wurtzite germanium carbide, temperature: 300; r²SCAN; lattice thermal conductivity in its best direction at 300 K by the Boltzmann equation in r2SCAN: 241.54 W/(m K); mean lattice thermal conductivity with one isotope of each element at 300 K by the Boltzmann equation in r2SCAN: 935.16 W/(m K); share of the heat-carrying phonons' scattering that is by four-phonon collisions at 300 K by the Boltzmann equation in r2SCAN: 1.8 %; free path beyond which half of the heat is carried at 300 K by the Boltzmann equation in r2SCAN: 398.2 nm; lattice thermal conductivity along a at 300 K by the Boltzmann equation in r2SCAN: 241.54 W/(m K); lattice thermal conductivity along b at 300 K by the Boltzmann equation in r2SCAN: 241.54 W/(m K)
α-PbO2-type tin(IV) oxide [Pbcn], temperature: 300; r²SCAN; lattice thermal conductivity in its best direction at 300 K by the Boltzmann equation in r2SCAN: 31.32 W/(m K); mean lattice thermal conductivity with one isotope of each element at 300 K by the Boltzmann equation in r2SCAN: 29.12 W/(m K); share of the heat-carrying phonons' scattering that is by four-phonon collisions at 300 K by the Boltzmann equation in r2SCAN: 3.0 %; free path beyond which half of the heat is carried at 300 K by the Boltzmann equation in r2SCAN: 96.3 nm; lattice thermal conductivity along a at 300 K by the Boltzmann equation in r2SCAN: 27.58 W/(m K); lattice thermal conductivity along b at 300 K by the Boltzmann equation in r2SCAN: 25.18 W/(m K); vs measured: SnO2 (rutile, P42/mnm): thermal conductivity = 55 W/(m K) (in the basal plane)
ZrRu$_{2}$Ge [Fm$\bar{3}$m], temperature: 300, grain: 20; r2SCAN+rVV10; lattice thermal conductivity in its best direction at 300 K by the Boltzmann equation in r2SCAN: 20.05 W/(m K); mean lattice thermal conductivity with one isotope of each element at 300 K by the Boltzmann equation in r2SCAN: 25.44 W/(m K); share of the heat-carrying phonons' scattering that is by four-phonon collisions at 300 K by the Boltzmann equation in r2SCAN: 10.7 %; free path beyond which half of the heat is carried at 300 K by the Boltzmann equation in r2SCAN: 24.7 nm; lattice thermal conductivity along a at 300 K by the Boltzmann equation in r2SCAN: 20.05 W/(m K); lattice thermal conductivity along b at 300 K by the Boltzmann equation in r2SCAN: 20.05 W/(m K)
HgBaKAs [F$\bar{4}$3m], temperature: 300; r2SCAN+rVV10; lattice thermal conductivity in its best direction at 300 K by the Boltzmann equation in r2SCAN: 0.47 W/(m K); mean lattice thermal conductivity with one isotope of each element at 300 K by the Boltzmann equation in r2SCAN: 0.47 W/(m K); share of the heat-carrying phonons' scattering that is by four-phonon collisions at 300 K by the Boltzmann equation in r2SCAN: 19.8 %; free path beyond which half of the heat is carried at 300 K by the Boltzmann equation in r2SCAN: 3.1 nm; lattice thermal conductivity along a at 300 K by the Boltzmann equation in r2SCAN: 0.47 W/(m K); lattice thermal conductivity along b at 300 K by the Boltzmann equation in r2SCAN: 0.47 W/(m K)
CoAlB$_{2}$O$_{6}$ [P2/c], temperature: 300, grain: 20; r²SCAN; lattice thermal conductivity in its best direction at 300 K by the Boltzmann equation in r2SCAN: 46.58 W/(m K); mean lattice thermal conductivity with one isotope of each element at 300 K by the Boltzmann equation in r2SCAN: 43.34 W/(m K); share of the heat-carrying phonons' scattering that is by four-phonon collisions at 300 K by the Boltzmann equation in r2SCAN: 1.9 %; free path beyond which half of the heat is carried at 300 K by the Boltzmann equation in r2SCAN: 74.7 nm; lattice thermal conductivity along a at 300 K by the Boltzmann equation in r2SCAN: 40.37 W/(m K); lattice thermal conductivity along b at 300 K by the Boltzmann equation in r2SCAN: 43.27 W/(m K)
calcium pyrovanadate (Ca$_{2}$V$_{2}$O$_{7}$) [P$\bar{1}$]; r²SCAN; lattice thermal conductivity in its best direction at 300 K by the Boltzmann equation in r2SCAN: 3.15 W/(m K)
IrPt$_{3}$S$_{8}$ [P2/m], temperature: 300; r²SCAN; lattice thermal conductivity in its best direction at 300 K by the Boltzmann equation in r2SCAN: 68.33 W/(m K); mean lattice thermal conductivity with one isotope of each element at 300 K by the Boltzmann equation in r2SCAN: 33.59 W/(m K); share of the heat-carrying phonons' scattering that is by four-phonon collisions at 300 K by the Boltzmann equation in r2SCAN: 5.7 %; free path beyond which half of the heat is carried at 300 K by the Boltzmann equation in r2SCAN: 140.1 nm; lattice thermal conductivity along a at 300 K by the Boltzmann equation in r2SCAN: 23.76 W/(m K); lattice thermal conductivity along b at 300 K by the Boltzmann equation in r2SCAN: 68.33 W/(m K)
Cs4Mg3Br4Cl6 [I4/mmm]; r²SCAN; lattice thermal conductivity in its best direction at 300 K by the Boltzmann equation in r2SCAN: 1.45 W/(m K)
ordered SnTe$_{0.5}$Se$_{0.5}$ [P2$_{1}$/m], temperature: 300; r2SCAN+rVV10; lattice thermal conductivity in its best direction at 300 K by the Boltzmann equation in r2SCAN: 1.97 W/(m K); mean lattice thermal conductivity with one isotope of each element at 300 K by the Boltzmann equation in r2SCAN: 1.18 W/(m K); share of the heat-carrying phonons' scattering that is by four-phonon collisions at 300 K by the Boltzmann equation in r2SCAN: 16.7 %; free path beyond which half of the heat is carried at 300 K by the Boltzmann equation in r2SCAN: 7.9 nm; lattice thermal conductivity along a at 300 K by the Boltzmann equation in r2SCAN: 0.52 W/(m K); lattice thermal conductivity along b at 300 K by the Boltzmann equation in r2SCAN: 1.97 W/(m K)
Al$_{3}$YO$_{6}$ [C2/c]; r²SCAN; lattice thermal conductivity in its best direction at 300 K by the Boltzmann equation in r2SCAN: 9.83 W/(m K)
orthorhombic ZnSiN2 [Pna21]; r²SCAN; lattice thermal conductivity in its best direction at 300 K by the Boltzmann equation in r2SCAN: 60.26 W/(m K); rise in the lattice thermal conductivity in r2SCAN at 300 K with one isotope of each element: 3.4 %
Li5SrMgBi2Sb [R3m]; r2SCAN+rVV10; lattice thermal conductivity in its best direction at 300 K by the Boltzmann equation in r2SCAN: 2.03 W/(m K)
2H-tungsten sulfide selenide, temperature: 300; r2SCAN+rVV10; lattice thermal conductivity in its best direction at 300 K by the Boltzmann equation in r2SCAN: 87.58 W/(m K); mean lattice thermal conductivity with one isotope of each element at 300 K by the Boltzmann equation in r2SCAN: 64.06 W/(m K); share of the heat-carrying phonons' scattering that is by four-phonon collisions at 300 K by the Boltzmann equation in r2SCAN: 2.3 %; free path beyond which half of the heat is carried at 300 K by the Boltzmann equation in r2SCAN: 225.4 nm; lattice thermal conductivity along a at 300 K by the Boltzmann equation in r2SCAN: 87.58 W/(m K); lattice thermal conductivity along b at 300 K by the Boltzmann equation in r2SCAN: 87.58 W/(m K)
NbKO$_{2}$ [P6$_{3}$/mmc], temperature: 300; r²SCAN; lattice thermal conductivity in its best direction at 300 K by the Boltzmann equation in r2SCAN: 35.86 W/(m K); mean lattice thermal conductivity with one isotope of each element at 300 K by the Boltzmann equation in r2SCAN: 27.73 W/(m K); share of the heat-carrying phonons' scattering that is by four-phonon collisions at 300 K by the Boltzmann equation in r2SCAN: 10.0 %; free path beyond which half of the heat is carried at 300 K by the Boltzmann equation in r2SCAN: 30.1 nm; lattice thermal conductivity along a at 300 K by the Boltzmann equation in r2SCAN: 35.86 W/(m K); lattice thermal conductivity along b at 300 K by the Boltzmann equation in r2SCAN: 35.86 W/(m K)
ordered Ga$_{0.5}$Al$_{0.5}$Sb [R3m]; r2SCAN+rVV10; lattice thermal conductivity in its best direction at 300 K by the Boltzmann equation in r2SCAN: 41.33 W/(m K)
La2ScAlO6 [P21/c], temperature: 300; r²SCAN; lattice thermal conductivity in its best direction at 300 K by the Boltzmann equation in r2SCAN: 5.32 W/(m K); mean lattice thermal conductivity with one isotope of each element at 300 K by the Boltzmann equation in r2SCAN: 4.70 W/(m K); share of the heat-carrying phonons' scattering that is by four-phonon collisions at 300 K by the Boltzmann equation in r2SCAN: 7.4 %; free path beyond which half of the heat is carried at 300 K by the Boltzmann equation in r2SCAN: 37.7 nm; lattice thermal conductivity along a at 300 K by the Boltzmann equation in r2SCAN: 5.31 W/(m K); lattice thermal conductivity along b at 300 K by the Boltzmann equation in r2SCAN: 4.75 W/(m K)
zinc tin nitride (ZnSnN$_{2}$) [Pmc2$_{1}$], temperature: 300, grain: 20; r²SCAN; lattice thermal conductivity in its best direction at 300 K by the Boltzmann equation in r2SCAN: 61.77 W/(m K); mean lattice thermal conductivity with one isotope of each element at 300 K by the Boltzmann equation in r2SCAN: 63.15 W/(m K); share of the heat-carrying phonons' scattering that is by four-phonon collisions at 300 K by the Boltzmann equation in r2SCAN: 6.0 %; free path beyond which half of the heat is carried at 300 K by the Boltzmann equation in r2SCAN: 222.9 nm; lattice thermal conductivity along a at 300 K by the Boltzmann equation in r2SCAN: 61.77 W/(m K); lattice thermal conductivity along b at 300 K by the Boltzmann equation in r2SCAN: 47.32 W/(m K)
In$_{4}$BaSe$_{7}$ [Pmn2$_{1}$], temperature: 300; r²SCAN; lattice thermal conductivity in its best direction at 300 K by the Boltzmann equation in r2SCAN: 0.48 W/(m K); mean lattice thermal conductivity with one isotope of each element at 300 K by the Boltzmann equation in r2SCAN: 0.40 W/(m K); share of the heat-carrying phonons' scattering that is by four-phonon collisions at 300 K by the Boltzmann equation in r2SCAN: 25.3 %; free path beyond which half of the heat is carried at 300 K by the Boltzmann equation in r2SCAN: 7.7 nm; lattice thermal conductivity along a at 300 K by the Boltzmann equation in r2SCAN: 0.32 W/(m K); lattice thermal conductivity along b at 300 K by the Boltzmann equation in r2SCAN: 0.48 W/(m K)
CaPt3O6 [Immm]; r²SCAN; lattice thermal conductivity in its best direction at 300 K by the Boltzmann equation in r2SCAN: 12.74 W/(m K); ratio of the lattice thermal conductivity to the linear expansion at 300 K in r2SCAN: 1.52 MW/m
orthorhombic zinc germanium dinitride; r²SCAN; lattice thermal conductivity in its best direction at 300 K by the Boltzmann equation in r2SCAN: 65.20 W/(m K)
ordered In$_{0.25}$Ga$_{0.75}$S [Pnma], temperature: 300; r2SCAN+rVV10; lattice thermal conductivity in its best direction at 300 K by the Boltzmann equation in r2SCAN: 15.43 W/(m K); mean lattice thermal conductivity with one isotope of each element at 300 K by the Boltzmann equation in r2SCAN: 7.56 W/(m K); share of the heat-carrying phonons' scattering that is by four-phonon collisions at 300 K by the Boltzmann equation in r2SCAN: 7.0 %; free path beyond which half of the heat is carried at 300 K by the Boltzmann equation in r2SCAN: 72.4 nm; lattice thermal conductivity along a at 300 K by the Boltzmann equation in r2SCAN: 3.61 W/(m K); lattice thermal conductivity along b at 300 K by the Boltzmann equation in r2SCAN: 15.43 W/(m K)
hexagonal nickel sulphide, temperature: 300; r²SCAN (remark: without scattering by spins); lattice thermal conductivity in its best direction at 300 K by the Boltzmann equation in r2SCAN: 6.11 W/(m K); mean lattice thermal conductivity with one isotope of each element at 300 K by the Boltzmann equation in r2SCAN: 6.21 W/(m K); lattice thermal conductivity along a at 300 K by the Boltzmann equation in r2SCAN: 6.11 W/(m K); lattice thermal conductivity along b at 300 K by the Boltzmann equation in r2SCAN: 6.11 W/(m K); lattice thermal conductivity along c at 300 K by the Boltzmann equation in r2SCAN: 6.05 W/(m K)
ordered Ge$_{0.75}$Si$_{0.25}$O$_{2}$ [C2/m], temperature: 300; r²SCAN; lattice thermal conductivity in its best direction at 300 K by the Boltzmann equation in r2SCAN: 44.45 W/(m K); mean lattice thermal conductivity with one isotope of each element at 300 K by the Boltzmann equation in r2SCAN: 37.61 W/(m K); share of the heat-carrying phonons' scattering that is by four-phonon collisions at 300 K by the Boltzmann equation in r2SCAN: 2.1 %; free path beyond which half of the heat is carried at 300 K by the Boltzmann equation in r2SCAN: 79.2 nm; lattice thermal conductivity along a at 300 K by the Boltzmann equation in r2SCAN: 32.69 W/(m K); lattice thermal conductivity along b at 300 K by the Boltzmann equation in r2SCAN: 44.45 W/(m K)
TaSn$_{3}$Nd$_{3}$PbO$_{14}$ [P3$_{1}$21], temperature: 300; r²SCAN; lattice thermal conductivity in its best direction at 300 K by the Boltzmann equation in r2SCAN: 1.50 W/(m K); mean lattice thermal conductivity with one isotope of each element at 300 K by the Boltzmann equation in r2SCAN: 1.52 W/(m K); share of the heat-carrying phonons' scattering that is by four-phonon collisions at 300 K by the Boltzmann equation in r2SCAN: 17.0 %; free path beyond which half of the heat is carried at 300 K by the Boltzmann equation in r2SCAN: 7.1 nm; lattice thermal conductivity along a at 300 K by the Boltzmann equation in r2SCAN: 1.50 W/(m K); lattice thermal conductivity along b at 300 K by the Boltzmann equation in r2SCAN: 1.50 W/(m K)
barium polonide (BaPo) [P6$_{3}$/mmc], temperature: 300; r2SCAN+rVV10; lattice thermal conductivity in its best direction at 300 K by the Boltzmann equation in r2SCAN: 2.96 W/(m K); mean lattice thermal conductivity with one isotope of each element at 300 K by the Boltzmann equation in r2SCAN: 2.52 W/(m K); share of the heat-carrying phonons' scattering that is by four-phonon collisions at 300 K by the Boltzmann equation in r2SCAN: 12.3 %; free path beyond which half of the heat is carried at 300 K by the Boltzmann equation in r2SCAN: 21.6 nm; lattice thermal conductivity along a at 300 K by the Boltzmann equation in r2SCAN: 2.30 W/(m K); lattice thermal conductivity along b at 300 K by the Boltzmann equation in r2SCAN: 2.30 W/(m K)
Be$_{7}$ZnO$_{8}$ [P$\bar{4}$m2], temperature: 300; r²SCAN; lattice thermal conductivity in its best direction at 300 K by the Boltzmann equation in r2SCAN: 113.26 W/(m K); mean lattice thermal conductivity with one isotope of each element at 300 K by the Boltzmann equation in r2SCAN: 85.21 W/(m K); share of the heat-carrying phonons' scattering that is by four-phonon collisions at 300 K by the Boltzmann equation in r2SCAN: 4.5 %; free path beyond which half of the heat is carried at 300 K by the Boltzmann equation in r2SCAN: 50.8 nm; lattice thermal conductivity along a at 300 K by the Boltzmann equation in r2SCAN: 113.26 W/(m K); lattice thermal conductivity along b at 300 K by the Boltzmann equation in r2SCAN: 113.26 W/(m K)
Be$_{2}$B$_{2}$O$_{5}$ [Imm2], temperature: 300; r²SCAN; lattice thermal conductivity in its best direction at 300 K by the Boltzmann equation in r2SCAN: 144.42 W/(m K); mean lattice thermal conductivity with one isotope of each element at 300 K by the Boltzmann equation in r2SCAN: 82.33 W/(m K); share of the heat-carrying phonons' scattering that is by four-phonon collisions at 300 K by the Boltzmann equation in r2SCAN: 3.0 %; free path beyond which half of the heat is carried at 300 K by the Boltzmann equation in r2SCAN: 71.2 nm; lattice thermal conductivity along a at 300 K by the Boltzmann equation in r2SCAN: 46.08 W/(m K); lattice thermal conductivity along b at 300 K by the Boltzmann equation in r2SCAN: 144.42 W/(m K)
K$_{2}$SiS$_{4}$ [P$\bar{1}$], temperature: 300; r²SCAN; lattice thermal conductivity in its best direction at 300 K by the Boltzmann equation in r2SCAN: 0.59 W/(m K); mean lattice thermal conductivity with one isotope of each element at 300 K by the Boltzmann equation in r2SCAN: 0.49 W/(m K); share of the heat-carrying phonons' scattering that is by four-phonon collisions at 300 K by the Boltzmann equation in r2SCAN: 20.4 %; free path beyond which half of the heat is carried at 300 K by the Boltzmann equation in r2SCAN: 7.8 nm; lattice thermal conductivity along a at 300 K by the Boltzmann equation in r2SCAN: 0.39 W/(m K); lattice thermal conductivity along b at 300 K by the Boltzmann equation in r2SCAN: 0.50 W/(m K)
GaGe$_{2}$Si$_{2}$As [P3m1], temperature: 300; r²SCAN; lattice thermal conductivity in its best direction at 300 K by the Boltzmann equation in r2SCAN: 56.01 W/(m K); mean lattice thermal conductivity with one isotope of each element at 300 K by the Boltzmann equation in r2SCAN: 59.57 W/(m K); share of the heat-carrying phonons' scattering that is by four-phonon collisions at 300 K by the Boltzmann equation in r2SCAN: 9.0 %; free path beyond which half of the heat is carried at 300 K by the Boltzmann equation in r2SCAN: 240.7 nm; lattice thermal conductivity along a at 300 K by the Boltzmann equation in r2SCAN: 56.01 W/(m K); lattice thermal conductivity along b at 300 K by the Boltzmann equation in r2SCAN: 56.01 W/(m K)
Na2AgSb [Cmcm], temperature: 300; r2SCAN+rVV10; lattice thermal conductivity in its best direction at 300 K by the Boltzmann equation in r2SCAN: 1.87 W/(m K); mean lattice thermal conductivity with one isotope of each element at 300 K by the Boltzmann equation in r2SCAN: 1.40 W/(m K); share of the heat-carrying phonons' scattering that is by four-phonon collisions at 300 K by the Boltzmann equation in r2SCAN: 13.4 %; free path beyond which half of the heat is carried at 300 K by the Boltzmann equation in r2SCAN: 19.8 nm; lattice thermal conductivity along a at 300 K by the Boltzmann equation in r2SCAN: 1.12 W/(m K); lattice thermal conductivity along b at 300 K by the Boltzmann equation in r2SCAN: 1.21 W/(m K)
WBeN$_{2}$ [R3m], temperature: 300; r²SCAN; lattice thermal conductivity in its best direction at 300 K by the Boltzmann equation in r2SCAN: 53.10 W/(m K); mean lattice thermal conductivity with one isotope of each element at 300 K by the Boltzmann equation in r2SCAN: 49.15 W/(m K); share of the heat-carrying phonons' scattering that is by four-phonon collisions at 300 K by the Boltzmann equation in r2SCAN: 2.9 %; free path beyond which half of the heat is carried at 300 K by the Boltzmann equation in r2SCAN: 93.8 nm; lattice thermal conductivity along a at 300 K by the Boltzmann equation in r2SCAN: 53.10 W/(m K); lattice thermal conductivity along b at 300 K by the Boltzmann equation in r2SCAN: 53.10 W/(m K)
Al$_{2}$Sr$_{5}$Sb$_{6}$ [Pbam], temperature: 300; r2SCAN+rVV10; lattice thermal conductivity in its best direction at 300 K by the Boltzmann equation in r2SCAN: 2.54 W/(m K); mean lattice thermal conductivity with one isotope of each element at 300 K by the Boltzmann equation in r2SCAN: 1.91 W/(m K); share of the heat-carrying phonons' scattering that is by four-phonon collisions at 300 K by the Boltzmann equation in r2SCAN: 6.8 %; free path beyond which half of the heat is carried at 300 K by the Boltzmann equation in r2SCAN: 20.6 nm; lattice thermal conductivity along a at 300 K by the Boltzmann equation in r2SCAN: 1.71 W/(m K); lattice thermal conductivity along b at 300 K by the Boltzmann equation in r2SCAN: 1.44 W/(m K); vs measured: Al2Sr5Sb6 (Pnma): thermal conductivity = 0.882 W/(m K) (polycrystal, 317 K, less the electrons' part)